First-principles data

When GaBNSb (#31) is calculated with r2SCAN, the volume is 14.8 Å3/atom.
We ran PBEsol on In3PAsSb (#8) and found that its formation enthalpy is -0.14 eV per atom.
We ran PBE on cubic titanium disulfide (0 0 1) (9.8-Å-thick slab) and found that its IP is 5.94 eV.
When a thin (11-20)-oriented layer of calcium magnesium silicide (thickness ≈ 9 Å, indices referred to the ordered cell, Ag substituted for the outermost Mg) is calculated with PBEsol, the mean nearest-neighbour distance is 2.698 angstrom, the distance between the outermost atomic planes is 6.772 angstrom and the substituent–host nearest-neighbor distance in the film is 2.499 angstrom.
When neutral antisite Zr on the Hf sublattice (site 3 of 3) in ZrHf3Se5Te3 (#6) (supercell size: 24 atoms, reference: pure elements) is calculated with PBE (remark: doubtful: it includes the strain energy of another functional's geometry), the formation enthalpy is -0.07 eV.
When VTaCdO6 (#8) is calculated with PBEsol, the mean V–neighbor distance (4 nearest neighbors) is 1.800 angstrom and the mean Ta–neighbor distance (4 nearest neighbors) is 1.896 angstrom.
When SnVS2Se2 (#12) is calculated with LDA, the density of electronic states g(E) within roughly 0.2 eV on either side of the Fermi level is 0.592 states/eV per atom, the DOS spin polarization near EF is 18.92 % and the maximum local spin moment is 0.396 μ_B.
We ran r2SCAN on InAlSc6N8 (#8) and found that its reciprocal of the direction-averaged inverse hole effective mass is 0.446 m_0.
When SnGa (#119) is calculated with PBEsol, the density of electronic states g(E) within roughly 0.4 eV on either side of the Fermi level is 0.551 states/eV per atom.
When ordered AlP0.5As0.5 (11-20) (#160) (7.9-Å-thick slab) is calculated with PBE (remark: doubtful: it includes the strain energy of another functional's geometry), the surface energy γ is 0.78 J/m².
We ran PET-OMat-S (machine-learned potential) on Al2Ga2P3As (0 1 0) (#8) (9.8-Å-thick slab) and found that its surface energy γ is 0.77 J/m².
We ran PBE0@PBE on a sheet of Ge2SSe (Pmc21) (2 layers) (remark: doubtful) and found that its IP is 5.37 eV. When Ge2SSe (alloy, Pnma) is measured, the ionisation energy is 5.6 eV (XPS).
When Mg2Ge2As3P (C2) is calculated with PBE+D3(BJ) (remark: doubtful: it includes the strain energy of another functional's geometry), the energy of mixing ΔE_mix (reference states: MgGeP2 and MgGeAs2, both in space group I-42d) is 1.794 meV atom⁻¹.
We ran LDA on NiAs-type chromium monotelluride (10-10) (10.5-Å-thick slab) and found that its work function φ is 4.70 eV.
When 3C-gallium phosphide (1 1 0) (5.8-Å-thick slab) is calculated with PBEsol, the IP is 5.43 eV. Experimentally, it has an ionisation energy of 5.98 eV (single crystal, (110) face, 1x1 surface).
We ran PBEsol on a neutral Al monovacancy in Al2Ru (#123) (supercell of 24 atoms) and found that its avg. 1NN radial relaxation around the defect (+ outward, − inward) is -0.050 angstrom and its largest atomic shift in the host crystal is 0.126 angstrom.
When Zn3MoN4 (Pmn21) is calculated with PBEsol+U (remark: doubtful), the me* is 1.58 m_0.
We ran PET-OMat-S (machine-learned potential) on TaTi2Ge3 (#13) and found that its volume is 16.9 Å3/atom.
When Nb3Ta3C5N (#5) is calculated with PET-OMat-S (machine-learned potential), the θD from elastic constants is 527.0 K.
We ran PBEsol on the (001) surface of B20 NiSi (P213) (9.0 Å film) and found that its work function φ is 4.80 eV. In experiments on NiSi (Pnma), the work function is 4.84 eV (approximate value).
We ran PW91 on TiZrBa2O6 (#225) (remark: doubtful: the cell and its end members may not have kept one structure) and found that its energy of mixing ΔE_mix (reference states: BaZrO3 and BaTiO3, both in space group Pm-3m) is -1.408 meV atom⁻¹.
When lutetium fluoride (0001) (#165) (10.3-Å-thick slab) is calculated with PBE, the surface energy γ is 0.42 J/m².
When O-site F (next to 2 Ru) in RuHfBa2O6 (#123) (x_F = 16.7%) is calculated with PBEsol (remark: not the ground state; doubtful), the DOS spin polarization near EF is -2.17 %, the net μ_spin per cell is 0.324 μ_B and the maximum local spin moment is 0.245 μ_B.
When IrNa4O4 (0 0 1) (#87) (7.0-Å-thick slab) is calculated with PW91 (remark: doubtful: it includes the strain energy of another functional's geometry), the surface energy γ is 0.52 J/m².
We ran r²SCAN+D3(BJ)-ATM on Sn2LaKO6 (#123) and found that its theoretical band-gap energy is 2.36 eV.
When Ti substituting for V in VZn3 (Pm-3m) (1 in 8) is calculated with PBEsol, the density of electronic states g(E) within roughly 0.4 eV on either side of the Fermi level is 0.528 states/eV per atom.
When a freestanding sheet of SnVS4 (#10) (1L) is calculated with PBE+D3(BJ), the magnetization M is 0.13 μB per atom.
When CuS (Cmcm) is calculated with PBEsol, the density of electronic states g(E) within roughly 0.4 eV on either side of the Fermi level is 0.296 states/eV per atom.
We ran PBE on ZrO2 (P42/nmc) (remark: doubtful: it includes the strain energy of another functional's geometry) and found that its formation enthalpy is -3.39 eV per atom. When ZrO2 (monoclinic, P21/c) is measured, the formation enthalpy is -1100.6 kJ/mol (298 K).
We ran r²SCAN+D3(BJ) on InGaNSb (R3m) (remark: doubtful) and found that its Fermi velocity averaged over the Fermi surface is 4.413 10⁵ m/s.
When a neutral Si monovacancy (site 1 of 7) in ordered Ge0.3Si0.7 (#1) (supercell of 30 atoms) is calculated with PBE, the avg. 1NN radial relaxation around the defect (+ outward, − inward) is -0.448 angstrom and the largest atomic shift in the host crystal is 1.097 angstrom.
When a neutral O vacancy (site 1 of 5) in LaAs3O9 (C2221) (26-atom cell, from the pure elements) is calculated with PBEsol+D3 (remark: doubtful: it includes the strain energy of another functional's geometry), the formation enthalpy is 2.36 eV.